Computed values

crystal & space group & system & functional & remark & result & measured \\
\hline
α-PbO2-type titanium dioxide & - & - & Buckingham (force field) & - & average volume per atom 10.0 Å3/atom & TiO2 (P42/mnm): volume = 10.41 Å³/atom (diffraction) \\
TiZrSe$_{4}$ & - & two-dimensional (2D) nanosheet & r²SCAN & - & ionization potential 5.67 eV & - \\
MoPI & #186 & two-dimensional (2D) nanosheet, 4 layers & rev-vdW-DF2 & - & N(E) within ~0.2 eV of E$_{F}$ 0.376 states/eV per atom & - \\
CrSiS$_{3}$ & - & two-dimensional (2D) nanosheet & HSE & not the ground state; doubtful: the step to a band edge, which was taken from another method's bands, may not hold here & electron affinity (EA) 4.51 eV & - \\
Sc2InN3 & P-3m1 & (10-10) surface, 8.4 Å film & r²SCAN & - & ionization potential 3.70 eV & - \\
gray tin (tin) & - & (1 1 1) face, 15.1 Å film, hydrogen-capped & GGA-PBEsol & doubtful & N(E) within ~0.2 eV of E$_{F}$ 0.025 states/eV per atom & - \\
GaSe & P-6m2 & Fe substituting for Ga (site 2 of 2), 1 in 16 & PBE+D2 & doubtful: the moment doesn't fit the electron count, so bands are partly filled on this k-mesh & total magnetic moment per cell 3.569 μ_B; maximum site-projected spin moment 3.054 μ_B & - \\
MoWSi$_{4}$ & #74 & - & r²SCAN & - & N(E) within ~0.4 eV of E$_{F}$ 0.093 states/eV per atom & - \\
FeMnBa$_{2}$O$_{6}$ & #123 & fluorine-for-oxygen substitution (F$_{O}$) (next to 2 Mn), 4.17% F & GGA-PBEsol & - & N(E) within ~0.4 eV of E$_{F}$ 0.324 states/eV per atom; spin polarization around the Fermi energy 31.16 %; total magnetic moment per cell 27.59 μ_B; maximum site-projected spin moment 2.776 μ_B & - \\
Ge3Si3N8 & C2 & neutral N vacancy (site 3 of 4), 28-atom cell & r²SCAN & - & average nearest-neighbor outward relaxation at the defect site -0.039 Å; largest displacement magnitude among host-lattice atoms 0.280 Å & - \\
Na4MgTe2Cl2 & I4/mmm & - & GGA-PBE & - & ΔH$_{f}$ -1.18 eV/atom & - \\
CsBSe$_{3}$ & #14 & - & HSE06@PBE & - & computed E$_{g}$^dir 2.651 eV & - \\
Al$_{3}$NiCo$_{2}$ & #164 & neutral cobalt on the aluminum site (Co$_{Al}$) (next to 6 Co and 2 Ni), 36-atom cell & GGA-PBE & - & average nearest-neighbor outward relaxation at the defect site 0.001 Å; largest displacement magnitude among host-lattice atoms 0.031 Å & - \\
Si$_{9}$C & #160 & - & GGA-PBEsol & - & unit-cell edge length a 3.698 Å; unit cell dimension c 45.76 Å; density 2.434 g/cc; mean nearest-neighbor separation 2.212 Å; shortest interatomic distance d$_{min}$ 1.910 Å & - \\
CdZn2SSe2 & Cm & (010) surface, 4.1 Å film & DFT-LDA & - & ionization potential 6.13 eV & - \\
lanthanum pentaphosphide & #11 & neutral lanthanum monovacancy (V$_{La}$), 36-atom cell, La-rich & PET-OMat-S (machine-learned potential) & - & defect formation energy 5.14 eV & - \\
Ge$_{2}$N$_{2}$O(1 1 0) & #36 & 14.8 Å film & DFT-LDA & - & electron affinity (EA) 4.61 eV & - \\
NaCl-type lithium bromide(0 0 1) & - & 16.2 Å film & revPBE+D3(BJ) & - & surface energy σ 0.43 J m⁻² & - \\
AlSc$_{3}$YN$_{5}$ & #8 & neutral nitrogen monovacancy (V$_{N}$) (next to 4 Sc and 2 Y), 50-atom cell, from the pure elements & MACE-MPA-0 (machine-learned potential) & - & defect formation energy 2.88 eV & - \\
3R-molybdenum disulfide & #160 & two-dimensional (2D) nanosheet, 1 layer & GGA-PBEsol & doubtful & orientationally averaged effective hole mass (harmonic average) 3.162 m0 & - \\
AlCrLa$_{2}$O$_{6}$ & #148 & - & GGA-PBE & - & unit-cell edge length a 5.498 Å; unit cell dimension c 13.28 Å & - \\
ZrMoP2 & Imm2 & (010) surface, 6.8 Å film & GGA-PBEsol & - & mean nearest-neighbor separation 2.487 Å; vertical distance between the film's topmost and bottommost nuclei 5.560 Å; shortest interatomic distance d$_{min}$ 2.369 Å & - \\
Sn$_{4}$Si$_{4}$C$_{5}$Ge$_{3}$ & #6 & - & r2SCAN+SOC & - & N(E) within ~0.4 eV of E$_{F}$ 0.118 states/eV per atom & - \\
InSc$_{4}$N$_{5}$(0 1 0) & #71 & 9.0 Å film & DFT-LDA & doubtful: it includes the strain energy of another functional's geometry & surface energy σ 1.40 J m⁻² & - \\